{"compound": "Si2CGe", "space_group": "P-4m2", "system": "uniaxial [100] strain of -2%", "method": "PBE", "lattice constant c [Å]": 5.147, "density [g/cm³]": 3.833, "mean distance to the nearest neighbour [Å]": 2.070, "shortest distance from Si to its first shell of neighbours [Å]": 1.975, "longest distance from Si to its first shell of neighbours [Å]": 2.006, "mean transverse strain [%]": 0.892}
{"compound": "monoclinic NaOH", "space_group": "P21/m", "system": "+2.25% biaxial strain in the (010) plane", "method": "PBEsol", "remark": "doubtful", "lattice constant c [Å]": 5.782}
{"compound": "γ-indium monoselenide", "space_group": "R3m", "system": "uniaxial [11-20] strain of +2%", "method": "PBE+D3(BJ)", "lattice constant c [Å]": 24.77, "density [g/cm³]": 5.443, "mean distance to the nearest neighbour [Å]": 2.662, "shortest distance from In to its first shell of neighbours [Å]": 2.662, "longest distance from In to its first shell of neighbours [Å]": 2.795, "mean transverse strain [%]": -0.580, "experiment": "unstrained InSe (rhombohedral, R3m): density = 5.53 g/cm³; unstrained InSe (γ-3R, R3m): a = 4, c = 24.946 Å (single crystal)"}
{"compound": "Ni6BSi2", "space_group": "P-62m", "system": "under biaxial strain of +1.6% in the (10-10) plane", "method": "PBEsol", "lattice constant c [Å]": 2.858, "density [g/cm³]": 7.615, "mean distance to the nearest neighbour [Å]": 2.209, "shortest distance from Si to its first shell of neighbours [Å]": 2.312, "longest distance from Si to its first shell of neighbours [Å]": 2.386, "strain normal to the (10-10) plane [%]": -1.663, "experiment": "unstrained Ni6BSi2 (Fe2P type (C22), P-62m): a = 6.105, c = 2.875 Å"}
{"compound": "PbMgSSe", "space_group": "P-6m2", "method": "rev-vdW-DF2", "remark": "doubtful", "lattice constant c [Å]": 13.52}
{"compound": "ScInAl2O6", "space_group": "R3", "system": "under biaxial strain of -1% in the (10-10) plane", "method": "PBEsol", "lattice constant c [Å]": 13.12, "density [g/cm³]": 5.215, "mean distance to the nearest neighbour [Å]": 1.916, "shortest distance from O to its first shell of neighbours [Å]": 1.867, "longest distance from O to its first shell of neighbours [Å]": 2.300, "strain normal to the (10-10) plane [%]": 0.727}
{"compound": "VNbMo2O10", "space_group": "P4mm", "method": "PBE", "remark": "doubtful", "lattice constant c [Å]": 4.448}
{"compound": "HfZrO4 (HZO)", "space_group": "P-4m2", "system": "uniaxial [100] strain of +2%", "method": "PBE", "lattice constant c [Å]": 5.242, "density [g/cm³]": 8.057, "mean distance to the nearest neighbour [Å]": 2.075, "shortest distance from Zr to its first shell of neighbours [Å]": 2.063, "longest distance from Zr to its first shell of neighbours [Å]": 2.099, "mean transverse strain [%]": -0.654}
{"compound": "WGeSi", "space_group": "I4mm", "system": "under biaxial strain of +1.5% in the (100) plane", "method": "PBEsol", "lattice constant c [Å]": 8.136, "density [g/cm³]": 10.88, "mean distance to the nearest neighbour [Å]": 2.648, "shortest distance from W to its first shell of neighbours [Å]": 2.643, "longest distance from W to its first shell of neighbours [Å]": 2.785, "strain normal to the (100) plane [%]": -0.847}
{"compound": "SmLaSb2Te2", "space_group": "P4mm", "system": "-0.75% biaxial strain in the (100) plane", "method": "PBEsol", "lattice constant c [Å]": 9.231, "density [g/cm³]": 7.532, "mean distance to the nearest neighbour [Å]": 3.136, "shortest distance from La to its first shell of neighbours [Å]": 3.183, "longest distance from La to its first shell of neighbours [Å]": 3.398, "strain normal to the (100) plane [%]": 0.642}
{"compound": "BaCeO2F2", "space_group": "R3m", "system": "under biaxial strain of +1% in the (10-10) plane", "method": "PBE", "lattice constant c [Å]": 21.07, "density [g/cm³]": 5.635, "mean distance to the nearest neighbour [Å]": 2.350, "shortest distance from O to its first shell of neighbours [Å]": 2.064, "longest distance from O to its first shell of neighbours [Å]": 2.925, "strain normal to the (10-10) plane [%]": -1.180}
{"compound": "smithsonite (zinc carbonate)", "system": "under biaxial strain of -1% in the (10-10) plane", "method": "PBE", "lattice constant c [Å]": 15.13, "density [g/cm³]": 4.303, "mean distance to the nearest neighbour [Å]": 1.459, "shortest distance from Zn to its first shell of neighbours [Å]": 2.117, "longest distance from Zn to its first shell of neighbours [Å]": 2.153, "experiment": "unstrained ZnCO3 (R-3c): density = 4.42 g/cm³; unstrained ZnCO3 (smithsonite, R-3c): a = 4.653, c = 15.026 Å"}
{"compound": "AlBP2", "space_group": "P-6m2", "method": "PBE+D3(BJ)", "remark": "doubtful", "lattice constant c [Å]": 6.782}
{"compound": "MgZnSi2O6", "space_group": "R3", "system": "-3.6% uniaxial strain along [11-20]", "method": "PBEsol", "lattice constant c [Å]": 13.79, "density [g/cm³]": 4.575, "mean distance to the nearest neighbour [Å]": 1.799, "shortest distance from Mg to its first shell of neighbours [Å]": 1.975, "longest distance from Mg to its first shell of neighbours [Å]": 2.232, "mean transverse strain [%]": 1.030}
{"compound": "SrCu2O3", "space_group": "Cmmm", "method": "PBE", "remark": "doubtful", "lattice constant c [Å]": 3.553, "experiment": "a = 3.931, b = 11.563, c = 3.493 Å (powder, diffraction, on the paper's own axes)"}
{"compound": "Ag3Au3GaSb", "space_group": "R3m", "method": "PBE", "remark": "doubtful", "lattice constant c [Å]": 23.52}
{"compound": "SnPb3", "space_group": "P-4m2", "method": "PBE", "remark": "doubtful", "lattice constant c [Å]": 6.902}
{"compound": "NaCdC12", "space_group": "P6/mmm", "method": "PBEsol", "remark": "doubtful", "lattice constant c [Å]": 11.33}
{"compound": "Hf3Si3N8", "space_group": "R3", "system": "uniaxial [1-100] strain of +0.5%", "method": "PBEsol", "lattice constant c [Å]": 6.663, "density [g/cm³]": 7.554, "mean distance to the nearest neighbour [Å]": 1.803, "shortest distance from Hf to its first shell of neighbours [Å]": 1.963, "longest distance from Hf to its first shell of neighbours [Å]": 2.198, "mean transverse strain [%]": -0.149}
{"compound": "Zr5Al2C3", "space_group": "R-3m", "system": "-3% uniaxial strain along [11-20]", "method": "r2SCAN", "lattice constant c [Å]": 52.14, "density [g/cm³]": 5.576, "mean distance to the nearest neighbour [Å]": 2.421, "shortest distance from Zr to its first shell of neighbours [Å]": 2.233, "longest distance from Zr to its first shell of neighbours [Å]": 2.399, "mean transverse strain [%]": 0.604}
{"compound": "Ba2CaWO6 (barium calcium tungstate)", "space_group": "I4/m", "system": "under biaxial strain of +2.4% in the (110) plane", "method": "PBEsol", "lattice constant c [Å]": 8.632, "density [g/cm³]": 6.541, "mean distance to the nearest neighbour [Å]": 2.137, "shortest distance from O to its first shell of neighbours [Å]": 1.922, "longest distance from O to its first shell of neighbours [Å]": 1.955, "strain normal to the (110) plane [%]": -1.421, "experiment": "unstrained Ba2CaWO6 (I4/m): a = 5.936, c = 8.393 Å (powder X-ray diffraction)"}
{"compound": "CuGaS2 (copper gallium disulfide)", "space_group": "P3m1", "system": "under biaxial strain of +2% in the (10-10) plane", "method": "PBE", "lattice constant c [Å]": 6.353, "density [g/cm³]": 4.112, "mean distance to the nearest neighbour [Å]": 2.296, "shortest distance from S to its first shell of neighbours [Å]": 2.246, "longest distance from S to its first shell of neighbours [Å]": 2.449, "strain normal to the (10-10) plane [%]": -1.614, "experiment": "unstrained CuGaS2 (chalcopyrite, I-42d): density = 4.29 g/cm³"}
{"compound": "hcp copper", "space_group": "P6_3/mmc", "system": "under biaxial strain of +2.25% in the (10-10) plane", "method": "PBEsol", "lattice constant c [Å]": 4.214, "density [g/cm³]": 9.080, "mean distance to the nearest neighbour [Å]": 2.497, "shortest distance from Cu to its first shell of neighbours [Å]": 2.497, "longest distance from Cu to its first shell of neighbours [Å]": 2.580, "strain normal to the (10-10) plane [%]": -2.179, "experiment": "unstrained Cu (fcc, Fm-3m): density = 8.9 g/cm³ (298 K)"}
{"compound": "TiPbCSn", "space_group": "P3m1", "system": "at 4 GPa", "method": "PBEsol", "remark": "doubtful", "lattice constant c [Å]": 16.12, "change in volume [%]": -4.699}
{"compound": "Mo2Cr2CN3", "space_group": "P3m1", "system": "+0.5% biaxial strain in the (10-10) plane", "method": "PBE", "remark": "doubtful", "lattice constant c [Å]": 10.89, "density [g/cm³]": 7.814, "mean distance to the nearest neighbour [Å]": 2.087, "shortest distance from C to its first shell of neighbours [Å]": 2.049, "longest distance from C to its first shell of neighbours [Å]": 2.180, "strain normal to the (10-10) plane [%]": -0.283}
{"compound": "HfTi2Nb2N5", "space_group": "R3m", "system": "uniaxial [11-20] strain of -1%", "method": "r2SCAN", "lattice constant c [Å]": 38.20, "density [g/cm³]": 8.480, "mean distance to the nearest neighbour [Å]": 2.167, "shortest distance from N to its first shell of neighbours [Å]": 2.122, "longest distance from N to its first shell of neighbours [Å]": 2.230, "mean transverse strain [%]": 0.277}
{"compound": "In2PBi", "space_group": "R3m", "system": "-1.6% uniaxial strain along [11-20]", "method": "PBEsol", "lattice constant c [Å]": 22.16, "density [g/cm³]": 6.266, "mean distance to the nearest neighbour [Å]": 2.637, "shortest distance from Bi to its first shell of neighbours [Å]": 2.823, "longest distance from Bi to its first shell of neighbours [Å]": 2.913, "mean transverse strain [%]": 0.563}
{"compound": "TaNbN2", "space_group": "P-6m2", "system": "+1.5% uniaxial strain along [11-20]", "method": "LDA", "lattice constant c [Å]": 5.691, "density [g/cm³]": 11.84, "mean distance to the nearest neighbour [Å]": 2.200, "shortest distance from Nb to its first shell of neighbours [Å]": 2.206, "longest distance from Nb to its first shell of neighbours [Å]": 2.220, "mean transverse strain [%]": -0.350}
{"compound": "Mg4SiGe", "space_group": "P4/mmm", "system": "uniaxial [100] strain of +1.5%", "method": "PBE", "lattice constant c [Å]": 6.366, "density [g/cm³]": 2.499, "mean distance to the nearest neighbour [Å]": 2.761, "shortest distance from Ge to its first shell of neighbours [Å]": 2.765, "longest distance from Ge to its first shell of neighbours [Å]": 2.793, "mean transverse strain [%]": -0.245}
{"compound": "AgPb3", "space_group": "I4/mmm", "system": "under biaxial strain of -1.5% in the (100) plane", "method": "PBEsol", "lattice constant c [Å]": 9.389, "density [g/cm³]": 11.43, "mean distance to the nearest neighbour [Å]": 3.282, "shortest distance from Ag to its first shell of neighbours [Å]": 3.265, "longest distance from Ag to its first shell of neighbours [Å]": 3.415, "strain normal to the (100) plane [%]": 2.650}
{"compound": "Sn7Si", "space_group": "P3m1", "system": "under biaxial strain of +0.75% in the (10-10) plane", "method": "r2SCAN", "lattice constant c [Å]": 15.01, "density [g/cm³]": 5.307, "mean distance to the nearest neighbour [Å]": 2.752, "shortest distance from Sn to its first shell of neighbours [Å]": 2.615, "longest distance from Sn to its first shell of neighbours [Å]": 2.877, "strain normal to the (10-10) plane [%]": -0.421}
{"compound": "Ti3V2CN4", "space_group": "R-3m", "system": "uniaxial [11-20] strain of -2.4%", "method": "LDA", "lattice constant c [Å]": 36.04, "density [g/cm³]": 5.963, "mean distance to the nearest neighbour [Å]": 2.047, "shortest distance from C to its first shell of neighbours [Å]": 2.018, "longest distance from C to its first shell of neighbours [Å]": 2.032, "mean transverse strain [%]": 0.608}